Computed values

[PBE+D3(BJ)] Mg2AsCl (P3m1, #156), +2.4% (0001) biaxial strain: volume = 23.6 Å³ per atom
[revPBE] TiSiC2 (P3m1, #156), P3m1 ordered phase, 38% dissimilar pairs: mean electron effective mass = 1.06 electron masses
[PET-OMAD-S (machine-learned potential)] ZrNb3Mo2N6 (P3m1, #156): elastic constant C44 = 216.9 GPa
[GW (G0W0 from PBE)] Ga2AlPAs2 (Imm2, #44), +2.4% [001] uniaxial strain: theoretical smallest direct gap = 1.784 eV
[DFT (PBEsol)] Co4Mn3Al (Im-3m): theoretical band gap = 0.00 eV
[PBE+D3] SbAgSn2Al2 (P-6m2, #187), under an applied pressure of 3 GPa (remark: doubtful): density of states within about 0.2 eV of the Fermi level = 0.337 states/eV per atom
[r2SCAN meta-GGA] SnSi3O8 (C2/m, #12): volume = 8.8 Å³ per atom
[DFT-LDA] Ge5Se4Te (C2/m), at 2 GPa: volume = 21.8 Å³ per atom
[DFT-LDA] GaAl2P2As (P3m1, #156): volume = 20.8 Å³ per atom
[DFT (PBE)] hexagonal gadolinium sesquioxide (P-3m1, #164): lowest optical phonon at the zone centre (negative if imaginary) = 97.57 cm⁻¹
[PET-MAD-S 1.6 (machine-learned potential)] HfZrN2F2 (P-4m2): shear modulus (Hill average) = 72.90 GPa, Young's modulus (Hill average) = 197.2 GPa, elastic constant C11 = 319.0 GPa, elastic constant C12 = 243.2 GPa, elastic constant C13 = 106.9 GPa, elastic constant C33 = 453.5 GPa
[DFT (PBE)] ZnFePBr, 2D sheet (remark: not the ground state): theoretical band gap = 0.00 eV
[r2SCAN+rVV10] H4FeMnO4 (P2/m, #10) (remark: not the ground state; doubtful: it includes the strain energy of another functional's geometry): formation energy = -1.28 eV per atom
[DFT (PBEsol)] MnCd2S3 (I-4m2): mean electron effective mass = 0.25 electron masses
[revPBE] hexagonal cadmium(II) telluride, +1% (0001) biaxial strain: mean electron effective mass = 0.06 electron masses [measured: unstrained CdTe (phase not stated): electron mass 0.096 m_e (conduction band minimum at k=0)]
[PBE+D3] LiAsBr4 (C2/m) (remark: doubtful: it includes the strain energy of another functional's geometry): formation energy = -1.01 eV per atom
[DFT (PBEsol)] HfZrSi2 (Cmmm, #65), with the lattice vectors of HfTiSi2: density of states within about 0.2 eV of the Fermi level = 0.398 states/eV per atom
[DFT-LDA] BaAl4 (I4/mmm, #139), +4.5% biaxial strain in (001), no Poisson relaxation: density of states within about 0.2 eV of the Fermi level = 0.327 states/eV per atom, energy relative to the unstrained cell = 31.46 meV/atom, mean in-plane stress, positive in tension = 4.472 GPa
[r2SCAN meta-GGA] Cu5NiSn2 (Amm2, #38), -3% biaxial strain in (010), no Poisson relaxation: mean distance to the nearest neighbour = 2.543 Å, shortest distance from Cu to its first shell of neighbours = 2.510 Å, longest distance from Cu to its first shell of neighbours = 2.876 Å
[PET-OMat-S+D3(BJ) (machine-learned potential)] InGaTe2 (P-6m2, #187): formation energy = -0.29 eV per atom
[DFT (PBEsol)] NiAs-type CrSe (P63/mmc), +3.6% shear strain between [1-100] and [0001] (remark: not the ground state): net magnetic moment = 1.95 μB per atom
[r2SCAN meta-GGA] Pb2SeTe (P2/m, #10), P2/m-ordered: theoretical band gap = 0.74 eV [measured: PbSe0.5Te0.5 (alloy, Fm-3m): band gap 0.3 eV (300 K, optical gap)]
[r2SCAN meta-GGA] Ga2InP3 (P3m1, #156), -2.25% biaxial strain in (0001), no Poisson relaxation: hole mass (harmonic mean over directions) = 0.260 m_e
[HSE06 hybrid DFT] Ga5BAs6 (P3m1): theoretical smallest direct gap = 0.668 eV